C54 TiGe2 (Fddd), (100) surface, 3.7 Å film / DFT-PBEsol / γ_surf 1.65 J m-2
PbSn2O3 (P21/m), sheet, 2 layers / HSE06@PBE / calculated Eg 2.08 eV
SiSe₂ (Fdd2, No. 43) / HSE06@PBE / calculated Eg 3.36 eV; vs observed: SiSe2 (phase not stated): band gap = 2.4 eV
beta-GaInO₃ / PET-OMAD-S (machine-learned potential) / volume per atom 12.4 A^3/atom; vs observed: GaInO3 (P63/mmc): volume = 11.42 Å³/atom (diffraction)
(010)-oriented CdCaS₂O₈ surface (Amm2, No. 38), 6.9 Å film / HSE06@PBE / calculated Eg^dir 5.864 eV
Cu₃TeS₃Cl (Cm, No. 8), neutral point defect Vac_Te, under +0.5% of biaxial strain in the (11-20) plane, 32-atom cell, from the pure elements / DFT-r2SCAN (remark: doubtful: it includes the strain energy of another functional's geometry) / defect formation energy 1.96 eV
(110)-oriented KCl surface, 15.8 Å film / DFT-PBE / ionization potential (IP) 5.79 eV; vs observed: KCl (Fm-3m): ionisation energy = 8.6 eV (slow-electron absorption)
TiS₂, point defect Sb_Ti in a sheet, 1 in 12 / DFT-PBE / E_vac − EF 5.76 eV
GaAlN2 (Cm), As substituting for N (site 4 of 6), 1 in 18 / rev-vdW-DF2 (remark: doubtful: it includes the strain energy of another functional's geometry) / energy of substitution 4.36 eV
(100)-oriented SrN₂ surface (I4/mmm, No. 139), 13.5 Å film / DFT (LDA) / electronic density of states near the Fermi level (within about 0.2 eV) 0.550 states/eV per atom
ordered InSb₀.₇₅P₀.₂₅ (P4̄3m, No. 215) / DFT-PBEsol / alloy formation enthalpy from the F4̄3m parent compounds InP and InSb 33.26 meV/atom
(101)-oriented defect stannite Ga₂ZnS₄ surface, 4.7 Å film / DFT-r2SCAN / avg. NN distance rNN 2.183 Å / separation of the film's two opposite outermost atomic planes 3.749 Å
PtSn₂S₄Se₂ (C2/m, No. 12), 2D form, 2 layers / r²SCAN+D3(BJ) / ionization potential (IP) 6.39 eV
O3-type CrNaO₂, neutral point defect Vac_Cr, 28-atom cell / DFT-r2SCAN (remark: not the ground state) / mean radial displacement of the defect's first coordination shell (positive outward) 0.216 Å / largest displacement magnitude among host-lattice atoms 0.243 Å
Ru₂NbTi (Fm3̄m, No. 225), neutral point defect Ti_Nb, 32-atom cell, from the pure elements / MACE-MPA-0 (machine-learned potential) / defect formation energy -1.26 eV
Sb₂SeTe₂ (R3m, No. 160), 2D form, 2 layers / DFT-HSE06 / calculated Eg^dir 0.598 eV; vs observed: bulk Sb2SeTe2 (alloy, R-3m): band gap = 0.38 eV (4.2 K, infrared transmission)